{"formula": "SrCaNi2C2", "sg": "Fmmm", "xc": "HSE06", "V/N [Å³ per atom]": 17}
{"formula": "rhombohedral K2LiP", "sg": "#160", "xc": "PET-OMat-S (machine-learned potential)", "remark": "doubtful: it relaxed to a cell whose proportions differ from the given one's by over 8%", "V/N [Å³ per atom]": 31}
{"formula": "As2Se3", "sg": "Pnma", "xc": "r2SCAN+D3(BJ)", "lowest ω_opt(Γ) (< 0 if imaginary) [1/cm]": 10.32}
{"formula": "ZrTa2Ru3", "sg": "P4/mmm", "xc": "r2SCAN+SOC", "formation energy [eV per atom]": -0.5}
{"formula": "tetragonal VRu2Zn", "sg": "#123", "case": "8 GPa", "xc": "vdW-DF3-opt2", "density of electronic states g(E) within roughly 0.2 eV on either side of the Fermi level [states/eV per atom]": 0.657, "mean magnitude of the group velocity on the Fermi surface [10⁵ m/s]": 3.602}
{"formula": "Bi4As2S3", "sg": "P-3m1", "xc": "HSE06+D3", "a-axis lattice constant [Å]": 4.088, "unit cell dimension c [Å]": 16.40, "density [g/cc]": 7.570, "average nearest-neighbor distance ⟨d_NN⟩ [Å]": 2.802}
{"formula": "tetragonal BaSr3Zn2", "sg": "#99", "xc": "PBEsol+SOC", "density of electronic states g(E) within roughly 0.2 eV on either side of the Fermi level [states/eV per atom]": 0.819}
{"formula": "orthorhombic Pb4GeSn3", "sg": "#35", "case": "ε_[001] = +2.4%, uniaxial", "xc": "PET-MAD-S 1.6 (machine-learned potential)", "V/N [Å³ per atom]": 37}
{"formula": "Li2PdO2", "sg": "Immm", "xc": "PBEsol", "lowest ω_opt(Γ) (< 0 if imaginary) [1/cm]": 216.8, "average κ_L at 300 K [W/mK]": 19.14, "orientation-averaged phonon thermal conductivity at 300 K for isotopically pure material [W/mK]": 19.84}
{"formula": "L12 CrPt3", "case": "under biaxial strain of +2.25% in the (110) plane", "xc": "PET-OMat-S (machine-learned potential)", "V/N [Å³ per atom]": 15, "experiment": "unstrained CrPt3 (Pm-3m): volume = 14.52 Å³/atom (diffraction)"}
{"formula": "Al2CO", "sg": "R-3m", "case": "+3% biaxial strain in the (11-20) plane", "xc": "PBEsol", "remark": "without LO-TO splitting", "highest-frequency Γ mode without LO–TO splitting [1/cm]": 714}
{"formula": "tetragonal TiSi4C5", "sg": "#119", "xc": "optB88-vdW", "remark": "doubtful", "hole eff. mass (directional harmonic avg.) [m_0]": 0.647}
{"formula": "tetragonal NaZn2AlTe4", "sg": "#121", "xc": "HSE06", "remark": "without LO-TO splitting", "highest-frequency Γ mode without LO–TO splitting [1/cm]": 316}
{"formula": "tetragonal InB4P4Sb", "sg": "#82", "xc": "HSE06", "calculated E_gap [eV]": 1.7}
{"formula": "orthorhombic CaLaCoCu", "sg": "#38", "xc": "r2SCAN", "lowest ω_opt(Γ) (< 0 if imaginary) [1/cm]": 65.89}
{"formula": "orthorhombic RuPtO4", "sg": "#65", "case": "under biaxial strain of -1.2% in the (001) plane", "xc": "HSE06", "remark": "doubtful: the run may have ended in a false, metastable or unconverged electronic or spin state", "density of electronic states g(E) within roughly 0.2 eV on either side of the Fermi level [states/eV per atom]": 0.206}
{"formula": "rhombohedral NiPt2Ag3Bi6", "sg": "#148", "xc": "PET-OMat-S (machine-learned potential)", "bulk modulus B [GPa]": 68}
{"formula": "orthorhombic Sn3Pb2Si3", "sg": "#38", "case": "3 GPa", "xc": "PBEsol", "V/N [Å³ per atom]": 28}
{"formula": "rhombohedral Mg3ZnGe2O8", "sg": "#166", "xc": "rigid-ion Morse (force field)", "V/N [Å³ per atom]": 10}
{"formula": "kotulskite (PdTe)", "sg": "P63/mmc", "case": "+0.5% biaxial strain in the (0001) plane", "xc": "PET-OMat-S (machine-learned potential)", "V/N [Å³ per atom]": 22, "experiment": "unstrained PdTe (P63/mmc): volume = 21.17 Å³/atom (diffraction)"}
{"formula": "Nb2CuCS2", "sg": "P3m1", "xc": "LDA", "calculated E_gap [eV]": 0.0}
{"formula": "Hf3Rh2Pt", "sg": "P4/mmm", "xc": "PBEsol", "ħω_p (directional average) [eV]": 6.157, "basal-plane Drude plasma energy ħω_p [eV]": 6.462, "ω_p ∥ c [eV]": 5.497, "(ρλ)_avg over directions [10⁻¹⁶ Ω m²]": 7.293, "ρ_0λ within the basal plane [10⁻¹⁶ Ω m²]": 6.637, "ρλ figure of merit for c-axis transport [10⁻¹⁶ Ω m²]": 9.093}
{"formula": "monoclinic CdPSeTe2", "sg": "#12", "xc": "LDA", "remark": "without LO-TO splitting", "highest-frequency Γ mode without LO–TO splitting [1/cm]": 429}
{"formula": "tetragonal Zn2InPN4", "sg": "#82", "xc": "PBEsol", "c33 [GPa]": 255.3, "c44 [GPa]": 115.6, "Voigt-Reuss-Hill Poisson ratio ν_VRH": 0.295, "longitudinal sound speed in the polycrystalline material [km/s]": 6.920, "S-wave velocity of the polycrystalline material [km/s]": 3.731, "Θ_D (elastic) [K]": 550.2}